First-principles data

* FrMgSb in Pnma: r2SCAN shear modulus 7 GPa, modulus of elasticity 17 GPa
* triclinic PbTe$_{23}$S$_{12}$O$_{84}$ in P1: r2SCAN+rVV10 crystal density 4.73 g cm⁻³, energy relative to competing phases 20 meV per atom, cohesive energy 4.04 eV atom⁻¹
* orthorhombic Sc$_2$Ni$_2$Pd$_7$Zn$_7$ in Cmmm: r2SCAN V/N 14.2 Å³ per atom
* orthorhombic BaHfSe$_2$S in Pnma: r2SCAN+rVV10 net magnetization 0.00 μB per atom
* tetragonal Na$_2$RuRhGa$_4$ in P4/mmm: PBEsol shear modulus 32 GPa, modulus of elasticity 82 GPa
* monoclinic AgZn$_3$Pd(PO$_4$)$_3$ in C2/c: r2SCAN+rVV10 V/N 11.0 Å³ per atom
* orthorhombic LaVO$_3$ (lanthanum vanadite) in Pnma, (100)-oriented surface: r2SCAN E$_{surf}$ 1.40 J/m2
* monoclinic Mg$_2$Nb$_3$N$_5$ in C2/m, (010)-oriented surface, sites: 1: RPA, on RPBE's structures hydrogen adsorption energy in the random phase approximation -0.09 eV
* triclinic CaCd$_{15}$Ge$_{15}$SiAs$_{32}$ in P1: HSEsol crystal density 5.52 g cm⁻³
* In3Se3S in P-3m1: r2SCAN+rVV10 net magnetization 0.00 μB per atom
* PdSiO3 in R-3: r2SCAN ΔH$_f$ -1.92 eV atom⁻¹
* KAcO2 in R-3m: PBEsol ΔSCF, scaled to measurement estimated lowest 4f→5d absorption energy of Ce³⁺ 2.73 eV
* hexagonal PrSiC$_6$ in P6/mmm: r2SCAN+D4 V/N 12.0 Å³ per atom
* cubic La$_3$Al in Pm$\bar{3}$m: r2SCAN ΔH$_f$ -0.22 eV atom⁻¹
* trigonal MoSbAsTe$_2$ in P3m1: HSE06+D3 V/N 24.1 Å³ per atom
* tetragonal WMo$_2$O$_6$ in P4$_2$/mnm: r2SCAN+U+rVV10 calculated direct gap E$_g$^dir 1.71 eV, calculated band-gap energy (incl. SOC) 1.44 eV